| Formula | Space group | Method | E_form [eV per atom] | measured |
|---|---|---|---|---|
| monoclinic Ti₂Mo₂C₃ | C2/m | r²SCAN | -0.62 | - |
| tetragonal GeS₂ | P4₂/nmc | r2SCAN+rVV10 | -0.37 | GeS2 (P21/c): formation enthalpy = -125 kJ/mol, or -0.431 eV per atom (at 298 K, by fluorine bomb calorimetry) |